BaSr2Ga3 (space group P-1)
functional: SOGGA11
volume per atom: 41 Å³ per atom

CaAl3Au4 (space group P4/mmm)
functional: BEEF-vdW
volume per atom: 19 Å³ per atom

Sc3Se2SF3 (space group R32)
functional: optPBE-vdW
volume per atom: 16 Å³ per atom

V2Al5Zn (space group Cmmm)
functional: MACE-MPA-0 (machine-learned potential)
volume per atom: 14 Å³ per atom

NiAs-type AuSn, +1.2% (0001) biaxial strain
functional: DFT-PBEsol
volume per atom: 23 Å³ per atom
lab value: unstrained AuSn (P63/mmc): volume 22.35 Å³/atom (diffraction)

4H-silicon carbide (space group P63mc)
functional: DFT (LDA)
volume per atom: 10 Å³ per atom
lab value: SiC (51-layer polytype, R3m): volume 10.34 Å³/atom (diffraction)

Ti2CO (space group P-3m1)
functional: SCAN
volume per atom: 10 Å³ per atom

Ba2SeSI2 (space group C2)
functional: BEEF-vdW
volume per atom: 40 Å³ per atom

LaRhC2 (space group Amm2)
functional: DFT-PBEsol
remark: doubtful: it relaxed to a cell whose proportions differ from the given one's by over 8%
volume per atom: 15 Å³ per atom

Cs3KAg2P2 (space group Pm)
functional: DFT-HSE06
volume per atom: 34 Å³ per atom

Hf3ZrRh2 (space group P4/mmm)
functional: DFT-HSE06
volume per atom: 19 Å³ per atom

KCaSb (space group P4/nmm)
functional: rVV10
volume per atom: 39 Å³ per atom